{"compound": "WCrB2 (tungsten chromium boride)", "space_group": "Amm2", "method": "r2SCAN", "plasma frequency [eV]": 3.57, "rms Fermi velocity [×10⁵ m/s]": 2.99, "resistivity times mean free path [×10⁻¹⁶ Ω m²]": 12.8, "lowest plasma frequency [eV]": 3.28, "highest plasma frequency [eV]": 3.80, "resistivity times mean free path along best axis [×10⁻¹⁶ Ω m²]": 11.3}
{"compound": "WNi2Zn", "space_group": "P4/mmm", "method": "r2SCAN", "calculated band gap [eV]": 0.0}
{"compound": "TbNi12B6 (terbium nickel boride)", "space_group": "R-3m", "method": "r2SCAN", "colour CIELAB (L*)": 79, "colour CIELAB (a*)": 0.00, "colour CIELAB (b*)": 7, "colour CIELAB (C*)": 7}
{"compound": "La2PdGe", "space_group": "P21/m", "method": "r2SCAN", "reflectance (450 nm) [%]": 45, "reflectance (550 nm) [%]": 48, "reflectance (633 nm) [%]": 49, "reflectance (650 nm) [%]": 49}
{"compound": "Rb2Y2US6 (rubidium yttrium uranium sulfide)", "space_group": "C2/m", "method": "r2SCAN+rVV10 shifted to the HSE06 gap", "onset of direct absorption at 1 per μm [eV]": 2.88, "calculated onset above band gap [eV]": 0.04, "onset of direct absorption at 10 per μm [eV]": 4.61, "direct absorption at 589 nm [per μm]": 0.00, "efficiency of an ideal solar cell 0.5 μm thick by direct absorption [%]": 3.0}
{"compound": "MgPdP (magnesium palladium phosphide)", "space_group": "P21/m", "method": "r2SCAN", "absorption of a small sphere in water (400 to 700 nm) [μm²/μm³]": 14, "absorption of a small sphere in water (700 to 1350 nm) [μm²/μm³]": 11}
{"compound": "Cs2RbHg2F7 (cesium rubidium mercury fluoride)", "space_group": "I4/mmm", "method": "r2SCAN", "volume [Å³ per atom]": 21}
{"compound": "CoAl3", "space_group": "P42/mnm", "method": "r2SCAN", "mean interband ε2 from 800 to 2500 nm": 31}
{"compound": "LaRhAs2 (lanthanum rhodium arsenide)", "space_group": "R-3m", "method": "r2SCAN", "reflectance (450 nm) [%]": 44, "reflectance (550 nm) [%]": 48, "reflectance (633 nm) [%]": 51, "reflectance (650 nm) [%]": 51}
{"compound": "Ti6AuGa5 intermetallic", "space_group": "Immm", "method": "r2SCAN", "mean Bader charge (Ti) [e]": 1.02, "mean Bader charge (Au) [e]": -1.70, "mean Bader charge (Ga) [e]": -0.89}
{"compound": "C12H13NOS", "space_group": "P21", "method": "HSE06", "calculated band gap [eV]": 3.8}
{"compound": "Y2Zn2Al3 intermetallic", "space_group": "Cmcm", "method": "r2SCAN", "unscreened plasma energy of free electrons [eV]": 3.31, "least unscreened plasma energy over polarisations [eV]": 2.50, "lowest plasmon [eV]": 13.70, "sunlight absorbed by an opaque piece [%]": 43, "daylight through a 10 nm film [%]": 18, "width of hyperbolic range [eV]": 0.00}
{"compound": "B19′ ZrCu martensite", "method": "r2SCAN", "calculated band gap [eV]": 0.0}
{"compound": "silver telluride (Ag2Te)", "space_group": "P212121", "method": "r2SCAN", "absorption of a small sphere in water (400 to 700 nm) [μm²/μm³]": 9.8, "absorption of a small sphere in water (700 to 1350 nm) [μm²/μm³]": 1.5}
{"compound": "La2PdO4", "space_group": "Cmce", "method": "r2SCAN", "electron mass (along b) [m_e]": 1.3, "electron mass (along c) [m_e]": 1.3}
{"compound": "half-Heusler MgPtSb", "space_group": "F-43m", "method": "r2SCAN", "reflectance (450 nm) [%]": 27, "reflectance (550 nm) [%]": 15, "reflectance (633 nm) [%]": 54, "reflectance (650 nm) [%]": 60}
{"compound": "yttrium chromate(VI) (Y2Cr3O12)", "space_group": "Fddd", "method": "r2SCAN", "r2SCAN gap without the coupling [eV]": 2.29}
{"compound": "TaOSe", "space_group": "P21/c", "method": "HSE06", "calculated band gap [eV]": 0.6}
{"compound": "gold(I) sulfide (Au2S)", "space_group": "Pn-3m", "method": "r2SCAN shifted to the HSE06 gap", "onset of direct absorption at 10 per μm [eV]": 3.46, "direct absorption at 589 nm [per μm]": 0.00, "efficiency of an ideal solar cell 0.5 μm thick by direct absorption [%]": 5.8}
{"compound": "La2NiAl7", "space_group": "I41md", "method": "r2SCAN", "mean Bader charge (La) [e]": 1.36, "mean Bader charge (Ni) [e]": -2.84, "mean Bader charge (Al) [e]": 0.02}
{"compound": "monoclinic K3NaCr2O8", "method": "r2SCAN", "volume [Å³ per atom]": 16, "experimental value": "volume 15.86 Å³/atom (diffraction)"}
{"compound": "V4AuSnC2 (vanadium gold tin carbide)", "space_group": "P-6m2", "method": "r2SCAN", "volume [Å³ per atom]": 13}
{"compound": "Au2(Se2O5)(SeO3)2", "space_group": "C2/c", "method": "r2SCAN", "mean Bader basin volume (Au) [Å³]": 17.5, "mean Bader basin volume (Se) [Å³]": 15.7, "mean Bader basin volume (O) [Å³]": 14.8}
{"compound": "Sc4SnN2S", "space_group": "P-6m2", "method": "r2SCAN", "unscreened plasma energy of free electrons [eV]": 3.46, "least unscreened plasma energy over polarisations [eV]": 1.04, "lowest plasmon [eV]": 14.56, "sunlight absorbed by an opaque piece [%]": 50, "daylight through a 10 nm film [%]": 39, "width of hyperbolic range [eV]": 0.00}
{"compound": "Ni2Pt2SnSi (nickel platinum tin silicide)", "space_group": "P4mm", "method": "r2SCAN", "states at the Fermi level per eV per atom of its element (Ni 3d)": 0.25, "states at the Fermi level per eV per atom of its element (Pt 5d)": 0.14, "states at the Fermi level per eV per atom of its element (Sn 5s)": 0.031, "states at the Fermi level per eV per atom of its element (Sn 5p)": 0.14, "states at the Fermi level per eV per atom of its element (Si 3p)": 0.19}
{"compound": "LuCuW2O8 (lutetium copper tungsten oxide)", "space_group": "P2/c", "method": "r2SCAN + SOC", "r2SCAN gap with the coupling [eV]": 1.08}
{"compound": "Mo6Fe3NiN2 (molybdenum iron nickel nitride)", "space_group": "P21", "method": "r2SCAN", "volume [Å³ per atom]": 12}
{"compound": "Ba2YAlS5 (barium yttrium aluminum sulfide)", "space_group": "Cmc21", "method": "HSE06", "calculated least direct gap [eV]": 3.17, "calculated band gap with spin-orbit coupling [eV]": 3.00}
{"compound": "FeZr2S4 (iron zirconium sulfide)", "space_group": "Cm", "method": "r2SCAN + SOC", "orbital moments (spins along [0.45 −0.02 1], Fe) [μB]": 0.047, "orbital moments (spins along [−0.51 0.15 1], Fe) [μB]": 0.048}
{"compound": "AgAu2Zn5 intermetallic", "space_group": "I4/mmm", "method": "r2SCAN", "reflectance (450 nm) [%]": 69, "reflectance (550 nm) [%]": 70, "reflectance (633 nm) [%]": 72, "reflectance (650 nm) [%]": 73}
{"compound": "FePdSb4 (iron palladium antimonide)", "space_group": "P2/m", "method": "r2SCAN", "net magnetic moment [μB per atom]": 0.0}
{"compound": "AgV2Br6 (silver vanadium bromide)", "space_group": "P-31m", "method": "HSE06", "sizes of the largest moments within atomic spheres (V) [μB]": 2.52}